GGA-PBE run on Sr2Cl2BrI [R3m] finished: hole mass (harmonic mean over directions) = 1.562 m_e
MACE-MPA-0 (machine-learned potential) run on TiOHCl [Pmm2], (001)-plane biaxial strain: -1.6% finished: volume = 12.4 Å³ per atom
PBE0@PBE run on SiCO4 [C2221], at 5 GPa finished: calculated band gap = 9.37 eV
PW91 run on Ir2Cu3Al3 [P-6m2] finished: density of states within about 0.2 eV of the Fermi level = 0.410 states/eV per atom
PET-OMAD-S (machine-learned potential) run on α-CsSnI3 [Pm-3m] finished: volume = 45.8 Å³ per atom; vs measured: CsSnI3 (Pnma): volume = 43.59 Å³/atom (300 K, diffraction)
GGA-PBE run on B2 NiSi finished: volume = 11.4 Å³ per atom; vs measured: NiSi (Pnma): volume = 12.09 Å³/atom (diffraction)
rVV10 run on Ge2C3 [R3m] finished: density of states within about 0.2 eV of the Fermi level = 0.158 states/eV per atom
rev-vdW-DF2 run on Pd2Se3S [P21], -0.5% uniaxial deformation along [010] finished: lattice constant a = 5.773 Å, lattice constant b = 5.845 Å, lattice constant c = 7.433 Å, density = 6.380 g/cm³, mean distance to the nearest neighbour = 2.355 Å, shortest distance from S to its first shell of neighbours = 2.279 Å
r²SCAN run on Ac3Ge [P63/mmc] finished: density = 8.906 g/cm³, mean distance to the nearest neighbour = 3.439 Å, lattice constant a = 7.628 Å, lattice constant c = 5.578 Å, mean distance from the Ge site to its 12 nearest neighbours = 3.629 Å
GGA-PBE run on Ta6CN2 [P312] finished: elastic constant C33 = 488.3 GPa, elastic constant C44 = 163.2 GPa, Poisson's ratio (Hill average) = 0.271, longitudinal speed of sound in a polycrystal = 5.625 km/s, transverse speed of sound in a polycrystal = 3.154 km/s, elastic Debye temperature = 437.6 K
MACE-MPA-0 (machine-learned potential) run on TiTaNb2Ru4 [Amm2], at 4 gigapascals finished: volume = 15.5 Å³ per atom
GGA-PBEsol run on Hg4SeTe3 [R3m], (0001)-plane biaxial strain: -4.5% finished: lattice constant a = 4.343 Å, lattice constant c = 46.25 Å, density = 8.335 g/cm³, mean distance to the nearest neighbour = 2.719 Å, shortest distance from Se to its first shell of neighbours = 2.620 Å, longest distance from Se to its first shell of neighbours = 2.670 Å
GGA-PBE run on Cs2AgYF6 [P4/mmm], P4/mmm-type order, 67% pairs of dissimilar atoms finished: energy relative to the Fm-3m order = 21.84 meV/atom
optB88-vdW run on PbGe5C2 [P3m1] finished: density of states within about 0.2 eV of the Fermi level = 0.382 states/eV per atom
GGA-PBEsol run on InAl2As2Sb [P3m1] finished: density = 4.568 g/cm³, mean distance to the nearest neighbour = 2.512 Å, lattice constant a = 4.229 Å, lattice constant c = 10.34 Å, mean distance from the In site to its 4 nearest neighbours = 2.661 Å
PBEsol+D3 run on ZnGa2S4 [R-3m] finished: calculated smallest direct gap = 1.202 eV
r²SCAN run on AlSb [R-3m], at 2 GPa finished: volume = 21.9 Å³ per atom; vs measured: AlSb (F-43m) at ambient pressure: volume = 28.86 Å³/atom (diffraction)
GGA-PBEsol run on TiSiC2 [R3m], +2% biaxial strain in the (0001) plane finished: static dielectric constant = 19.9
r²SCAN run on KSbCuO3 [Imm2] finished: calculated band gap = 0.00 eV
MACE-MPA-0 (machine-learned potential) run on ZrTiMoN3 [P3m1] finished: bulk modulus = 241 GPa
DFT-LDA run on wurtzite GaP [P63mc] finished: volume = 19.5 Å³ per atom; vs measured: GaP (F-43m): volume = 20.24 Å³/atom (diffraction)
GGA-PBEsol run on NaLiB2F8 [Amm2], (010)-plane biaxial strain: -0.5% finished: electron effective mass = 0.67 electron masses
AM05 run on TaWMoP3 [R3] finished: density of states within about 0.2 eV of the Fermi level = 0.499 states/eV per atom
r²SCAN run on CuMnSe2O6 [P21/c] finished: calculated gap between filled and empty bands at the mesh's k-points, which can be wider than the band gap (0 if under 0.1 eV) = 0.28 eV
r²SCAN run on Ag2GeS3 [Cmc21] finished: volume = 22.3 Å³ per atom; vs measured: volume = 22.06 Å³/atom (diffraction)
PBE0@PBE run on wurtzite ZnSe [P63mc] finished: calculated band gap = 3.12 eV; vs measured: band gap = 2.8 eV (wurtzite, 300 K, direct)
MACE-MPA-0 (machine-learned potential) run on NaNbSe2 [P63/mmc], -1.2% biaxial strain in the (0001) plane finished: lowest optical phonon at the zone centre (negative if imaginary) = 35.37 cm⁻¹
MACE-MPA-0 (machine-learned potential) run on HfZrMoN3 [P3m1], (0001)-plane biaxial strain: +1.2% finished: volume = 11.6 Å³ per atom
rSCAN run on Pt8Ge3Si5 [Pm], +1% biaxial strain in the (001) plane, other dimensions held finished: density of states within about 0.4 eV of the Fermi level = 0.257 states/eV per atom
r2SCAN+SOC run on Zr2Al3C4 [P63/mmc] finished: density of states within about 0.4 eV of the Fermi level = 0.105 states/eV per atom
PBE+U run on MgMn9Zn2O16 [C2] finished: lattice constant a = 8.266 Å, lattice constant b = 8.194 Å, lattice constant c = 9.455 Å, β of the conventional cell = 90.10 °
r²SCAN run on Cd4HgSe5 [I-4m2] finished: density = 5.971 g/cm³, mean distance to the nearest neighbour = 2.660 Å, lattice constant a = 4.353 Å, lattice constant c = 30.68 Å, mean distance from the Hg site to its 4 nearest neighbours = 2.678 Å